Calculated properties

EuPbTe₂ [R3̄m] was studied in PET-OMat-S (machine-learned potential), where its Hill-averaged shear modulus GH equals 19.32 GPa, its VRH-averaged elastic modulus E equals 49.27 GPa, its elastic constant C11 equals 60.08 GPa, its elastic constant C12 equals 19.79 GPa, its elastic constant C13 equals 28.98 GPa and its elastic constant C33 equals 52.82 GPa.
LaYV₂O₆ [P4/mmm] was studied in HSE03 (remark: not the ground state; doubtful), where its magnetization M equals 0.4 Bohr magnetons per atom.
Ba₃HfSn₂O₉ [P4/mmm] (-1% [110] uniaxial strain) was studied in DFT-PBEsol, where its length of lattice vector a equals 4.124 angstrom, its cell parameter along the c axis equals 12.38 angstrom, its ρ equals 7.666 g/cm3, its average nearest-neighbor distance equals 2.229 angstrom, its shortest O–neighbor distance in the first coordination shell equals 2.060 angstrom and its longest O–X distance (X = first-shell neighbor) equals 2.067 angstrom.
AlTaO₄ [P2/c] was studied in HSE06@PBE, where its computed VBM–CBM gap equals 5.5 eV.
CdCuAl4O8 [F-43m] (+1% biaxial strain in the (001) plane) was studied in vdW-DF, where its magnetization M equals 0.1 Bohr magnetons per atom.
Within RPBE, TiTaAl₂ [I4/mmm] is found to have a computed VBM–CBM gap of 0.0 eV.
HfZr₂Ti₂N₅ [R3m] (+0.75% (0001) biaxial strain) was studied in DFT-PBEsol, where its DOS near EF (about ±0.2 eV) equals 0.380 states/eV per atom and its mean in-plane stress σ∥ (positive = tensile) equals 3.538 GPa.
Fe₂PdPt [P3m1] was studied in DFT-r2SCAN, where its magnetization M equals 1.7 Bohr magnetons per atom.
ordered HfSe₀.₇₅S₁.₂₅ [P3m1] was studied in PBE+D3(BJ), where its ρ equals 6.807 g/cm3, its average nearest-neighbor distance equals 2.571 angstrom, its length of lattice vector a equals 7.293 angstrom and its cell parameter along the c axis equals 5.886 angstrom.
As measured, HfGe (Pnma) has a band gap of 0 eV (metallic, no gap). HfGe [Fm3̄m] was studied in DFT-PBE, where its computed VBM–CBM gap equals 0.0 eV.
Experimentally, YN (Fm-3m) has a band gap of 1.5 eV. Within WC, YN [P6̄m2] (remark: doubtful: so small a gap may close between the k-points) is found to have a computed VBM–CBM gap of 0.1 eV.
cubic BaCl₂ [Fm3̄m] (+1.5% [001] uniaxial strain) was studied in DFT (LDA), where its computed lowest direct band-gap energy E_dir equals 5.252 eV.
Within vdW-DF-cx, LuScSi2O7 [C2] (at 2 GPa) is found to have a volume per atom of 12 Å³/atom.
Ga2Al2SbPAs2 [Aem2] was studied in PET-OMat-S (machine-learned potential), where its ΔEf equals -0.3 eV per atom.
Within DFT-PBEsol, CrSn₂ [Fddd] (remark: not the ground state) is found to have a DOS near EF (about ±0.4 eV) of 0.872 states/eV per atom, a spin polarization near the Fermi level of 22.81 % and a highest spin moment of any atom of 1.558 μ_B.
ThCr2Si2-type LaPd₂As₂ was studied in DFT-PBEsol, where its DOS near EF (about ±0.2 eV) equals 0.341 states/eV per atom.
As measured, unstrained GaP (F-43m) has a Poisson's ratio of 0.31 (single crystal), a longitudinal speed of sound of 6.32 km/s (298 K) and a transverse speed of sound of 3.75 km/s. As measured, unstrained GaP (zincblende, F-43m) has a Debye temperature of 460 K (300 K). GaP (lattice parameters set to GaAs values) was studied in DFT-PBEsol, where its Poisson's ratio (Voigt–Reuss–Hill average) equals 0.133, its longitudinal wave speed cL in a polycrystal equals 5.404 km/s, its transverse acoustic velocity vT in polycrystalline form equals 3.518 km/s and its Debye temperature derived from elastic moduli equals 405.7 K.
As measured, MgTe (P63mc) has a = 4.529, c = 7.345 Å (wurtzite) and a density of 3.86 g/cm³ (hexagonal). Within DFT-PBE, wurtzite MgTe [P63mc] is found to have a length of lattice vector a of 4.608 angstrom, a cell parameter along the c axis of 7.501 angstrom, a ρ of 3.658 g/cm3, an average nearest-neighbor distance of 2.817 angstrom and a shortest Mg–X distance (X any atom) of 2.817 angstrom.
Within HSE03, Ga₂Al₃Sb₄As [Imm2] is found to have a computed VBM–CBM gap of 1.1 eV.
Within DFT (LDA), PdPtCo₂O₄ [C2/m] (-2% (010) biaxial strain) (remark: doubtful) is found to have a strain energy of 15.29 meV/atom.
AlBP₂ [P6̄m2] was studied in PET-MAD-S 1.6+D3(BJ) (machine-learned potential), where its ΔEf equals 0.4 eV per atom.
Within PBE+D3(BJ), Mg2AsBr [R3m] is found to have a Hill-averaged shear modulus GH of 10.41 GPa, a VRH-averaged elastic modulus E of 27.96 GPa, an elastic constant C11 of 64.28 GPa, an elastic constant C12 of 38.24 GPa and an elastic constant C13 of 14.45 GPa.
Within GFN1-xTB (tight binding), TiMo₃S₈ [P6̄m2] (remark: doubtful: it relaxed to a cell whose proportions differ from the given one's by over 8%) is found to have a Hill-averaged shear modulus GH of 20.87 GPa, a VRH-averaged elastic modulus E of 55.43 GPa, an elastic constant C11 of 143.7 GPa, an elastic constant C12 of 46.78 GPa and an elastic constant C13 of 13.34 GPa.
Within TPSS, AuIn₂Sn₂Sb [R3m] (+2.4% (0001) biaxial strain) is found to have a DOS near EF (about ±0.2 eV) of 0.458 states/eV per atom.